Calculated properties

Q: What does PBE+D3(BJ) give for a sheet of Sn3SSe5 (space group Cm) (1 layer) (remark: doubtful)?
A: The electron affinity is 5.15 eV.

Q: What does DFT (PBEsol) give for the (010) surface of YSc2InAlN5 (space group Imm2) (4.6 Å film)?
A: The electron affinity is 2.74 eV.

Q: What does DFT (PBE) give for a (001) slab of TiGe$_2$O$_6$ (space group C2) (17.3 Å thick layer)?
A: The electron affinity is 4.66 eV.

Task: estimate the TPSS result for the (001) surface of HfSnO4 (space group P21/m) (13.6 Å film).
Answer: electron affinity 4.23 eV

Q: What does HSE06@PBE give for a sheet of InS (space group R3m) (1 layer)?
A: The electron affinity is 4.26 eV.

Q: What does HSE06@PBE give for a (001) slab of TeO$_2$ (space group P4$_3$2$_1$2) (9.3 Å thick layer)?
A: The electron affinity is 2.49 eV.

Q: What does DFT (PBE) give for a (11$\bar{2}$0) slab of ordered Sr$_{0.25}$Ca$_{0.75}$O (space group R$\bar{3}$m) (5.2 Å thick layer)?
A: The electron affinity is 1.70 eV.

Q: What does DFT (PBE) give for a (010) slab of Hg$_2$ZnTe$_3$ (space group Imm2) (6.9 Å thick layer)?
A: The electron affinity is 4.11 eV.

Q: What does DFT (LDA) give for the (110) surface of chalcopyrite CuInS2 (space group I-42d) (7.8 Å film)?
A: The electron affinity is 4.69 eV.
Experimentally, CuInS2 (chalcopyrite, I-42d) has an electron affinity of 4.04 eV.

Task: estimate the DFT (PBE) result for a (110) slab of MgLiBi (space group F$\bar{4}$3m) (7.0 Å thick layer) (remark: doubtful: the cells may differ in a second way, such as a distortion that only some of them made, so their differences needn't come from the stated change).
Answer: electron affinity 3.47 eV

Task: estimate the optB86b-vdW result for a 2D form of BiAsSeTe$_2$ (space group R3m) (number of layers: 3) (remark: doubtful).
Answer: electron affinity 4.82 eV

Task: estimate the SCAN result for a (110) slab of PbSn$_4$Te$_5$ (space group I4/mmm) (9.7 Å thick layer).
Answer: electron affinity 3.90 eV

Q: What does PBE0@PBE give for the (110) surface of HfSnS4 (space group Imma) (10.4 Å film)?
A: The electron affinity is 4.52 eV.

Q: What does rSCAN give for a (111) slab of vacancy-ordered double perovskite Rb$_2$SnBr$_6$ (6.1 Å thick layer)?
A: The electron affinity is 4.62 eV.

Q: What does r²SCAN+rVV10 give for a 2D form of orthorhombic SnSe (space group Pnma) (number of layers: 2)?
A: The electron affinity is 3.49 eV.
As measured, SnSe (orthorhombic (GeS-type, Pnma)) has an electron affinity of 4.03 eV ((100) face, photoemission plus optical absorption).

Task: estimate the DFT (PBEsol) result for a 2D form of ordered W$_{0.5}$Mo$_{0.5}$Se$_2$ (space group C2/m) (1-layer).
Answer: electron affinity 3.71 eV

Q: What does HSE06@PBE give for a (100) slab of InAl$_2$P$_2$As (space group Imm2) (6.0 Å thick layer)?
A: The electron affinity is 4.72 eV.

Task: estimate the DFT (PBE) result for a (101) slab of tetragonal TlSe (space group I4/mcm) (5.4 Å thick layer).
Answer: electron affinity 4.53 eV

Task: estimate the DFT (r2SCAN) result for the (11-20) surface of MgZnSSe (space group P3m1) (6.0 Å film).
Answer: electron affinity 3.06 eV

Q: What does DFT (LDA) give for a (11$\bar{2}$0) slab of AgInS$_2$ (space group R$\bar{3}$m) (5.7 Å thick layer)?
A: The electron affinity is 4.88 eV.

Task: estimate the WC result for the (11-20) surface of ferroelectric LiNbO3 (space group R3c) (5.2 Å film).
Answer: electron affinity 2.82 eV
In the lab, LiNbO3 (R3c) shows an electron affinity of 1.5 eV.

Q: What does HSE06@PBE give for a (110) slab of NaCl-type MgSe (5.8 Å thick layer)?
A: The electron affinity is 4.18 eV.

Task: estimate the DFT (PBE) result for the (11-20) surface of MgCdZnTe3 (space group P3m1) (4.5 Å film).
Answer: electron affinity 3.30 eV

Task: estimate the DFT (LDA) result for a 2D form of ordered In$_{0.5}$Ga$_{0.5}$Se (space group P$\bar{3}$m1) (number of layers: 3) (remark: doubtful).
Answer: electron affinity 4.86 eV

Q: What does PW91 give for a (100) slab of wurtzite-derived MgGeN$_2$ (5.5 Å thick layer)?
A: The electron affinity is 3.16 eV.

Task: estimate the HSE06@PBE result for a (100) slab of In$_2$AlAs$_3$ (space group I$\bar{4}$m2) (8.5 Å thick layer).
Answer: electron affinity 3.78 eV

Q: What does rev-vdW-DF2 give for a 2D form of tetragonal SnO (1-layer)?
A: The electron affinity is 2.57 eV.
As measured, SnO (P4/nmm) has an electron affinity of 3.8 eV (printed film about 4 nm thick, UPS).

Q: What does HSE06@PBE give for a (111) slab of Si (H-capped slab of thickness 6.3 Å)?
A: The electron affinity is 3.23 eV.

Task: estimate the HSE06@PBE result for a sheet of MoSeS (space group P-3m1) (1 layer) (remark: doubtful).
Answer: electron affinity 3.16 eV

Task: estimate the SCAN result for a (100) slab of ordered Ga$_{0.2}$Al$_{0.8}$Sb (space group Imm2) (4.4 Å thick layer).
Answer: electron affinity 3.72 eV

Task: estimate the HSEsol result for a (010) slab of brookite TiO$_2$ (space group Pbca) (13.9 Å thick layer).
Answer: electron affinity 5.21 eV
In the lab, TiO2 (phase not stated) shows an electron affinity of 4.1 eV.

Task: estimate the r²SCAN+D3(BJ) result for a 2D form of ordered SnSe$_{1.25}$S$_{0.75}$ (space group Cm) (1-layer) (remark: doubtful).
Answer: electron affinity 5.25 eV